First-principles data

Compound & Space group & Case & Theory & Result & measured \\
\hline
Ta₂Ba₄O₉ & P6₃/m & - & HSE06 & theoretical electronic band gap 5.59 eV & - \\
Ta₂ZrC & Cmmm & - & r2SCAN & E_f -0.48 eV/atom & - \\
Sn₉TiO₂₀ & C2/m & - & derived from HSE06, and from the study of doping limits (r2SCAN, against HSE06's band edges) & separation of the n-type and p-type Fermi-level pinning energies 3.97 eV & - \\
TbIG (terbium iron garnet) & - & - & r2SCAN+U & mean atomic volume 12.0 A^3/atom & volume 12.02 Å³/atom (diffraction) \\
Mg₇Ba₂ & R-3m & - & r2SCAN+rVV10 & mean atomic volume 30.6 A^3/atom & - \\
Zn₂GeSe₄ & I-42m & - & HSE06 & theoretical electronic band gap 2.54 eV & - \\
NiSnB₂O₆(10-14) & R-3 & - & HSE06, as a correction to r2SCAN+U+rVV10 & ionization energy (HSE06) 8.53 eV; hybrid-functional (HSE06) electron affinity at the most stable facet 3.40 eV & - \\
ordered Sc₀.₂₅Al₀.₇₅N & Cm & Li in an interstitial position & the study of a defect (r2SCAN, against HSE06's band edges, with one trapped carrier's self-interaction removed) & energy of formation of the defect with the Fermi energy at the gap centre, in the growth limit that favours it 0.31 eV; ΔE_f of the interstitial (E_F at mid-gap, μ of the pure element) 0.31 eV & - \\
Pt₇Ni₅ & C2/m & - & r2SCAN & Wulff shape elongation 1.02; flatness of the Wulff polyhedron 1; relative area of the most exposed facet family in the Wulff construction 40 %; mean specific surface energy of the Wulff polyhedron 1.809 J/m^2; E_f of a 5 nm nanoparticle 0.119 eV/atom; Wulff shape sphericity Ψ 0.92 & - \\
AgAsS & Pnma & interstitial Pd & r2SCAN, against HSE06's band edges & donor ionization energy ΔE_D from the conduction band edge 0.60 eV; deepest defect transition level, from the nearer of the VBM and CBM 0.00 eV & - \\
Zn3Al2Se6 & C2 & - & r2SCAN+rVV10 & theoretical density 4.70 g/cm3; energy above the convex hull of competing phases 13 meV/atom; cohesive energy per atom 3.52 eV/atom & - \\
SrCuGe3 & I4mm & - & r2SCAN & theoretical electronic band gap 0.00 eV & - \\
D023 HfAl3 & I4/mmm & - & r2SCAN & transport spin polarisation P_t (negative for minority spin) 0.00 %; minimum directional plasma frequency 3.67 eV; largest principal plasma frequency 5.08 eV; ρλ product 17.8 10⁻¹⁶ Ω m²; ρ × λ (best axis) 15.0 10⁻¹⁶ Ω m²; worst-axis ρλ product 28.9 10⁻¹⁶ Ω m² & - \\
γ-copper molybdate(01-1) & - & - & r2SCAN & IP 7.56 eV & - \\
BeB2C2 & Pmmn & start: r²SCAN & G₀W₀@r2SCAN & minimum direct G0W0 band gap (r2SCAN starting point) 1.78 eV; E_g,dir − E_g (G0W0 on r2SCAN) 0.44 eV & - \\
BaBi2O6 & P-31m & interstitial Bi & the study of a defect (r2SCAN, against HSE06's band edges) & energy of formation of the defect with the Fermi energy at the gap centre, in the growth limit that favours it 0.30 eV; ΔE_f of the interstitial (E_F at mid-gap, μ of the pure element) -2.72 eV & - \\
MgCaS₂ & R-3m & - & HSE06 & theoretical min. direct gap 4.77 eV & - \\
Bi₁₂Au₄Ba & Im-3 & - & r2SCAN+rVV10 & net magnetic moment μ 0.00 μB/atom & - \\
CoHfGe₂ & Pbam & - & PBEsol & modulus of elasticity in shear 89 GPa; modulus of elasticity in tension 226 GPa & - \\
GaCaGe & P6₃/mmc & - & r2SCAN & mean atomic volume 22.1 A^3/atom & volume 22.31 Å³/atom (diffraction) \\
Ca3GeO & Pnma & In on Ca's site & the study of a defect in HSE06 (with r2SCAN's lattice and size correction) & E_A − E_VBM of the defect (HSE06) 0.11 eV; min(E_T − E_V, E_C − E_T) for the deepest defect level in HSE06 0.11 eV & - \\
Pb₂CaO₃ & Pnma & - & HSE06 & HSE06 bulk modulus 24 GPa; shear modulus calculated with the HSE06 hybrid functional 16 GPa; Young's modulus E from the HSE06 hybrid functional 40 GPa & - \\
BiRh₃₆Ni₂₃La₁₂ & P-6m2 & - & r2SCAN & bulk modulus B_0 172 GPa & - \\
Sn₆SiO₈ & F-43m & - & HSE06 & theoretical min. direct gap 2.44 eV; theoretical E_gap with SO coupling 2.07 eV & - \\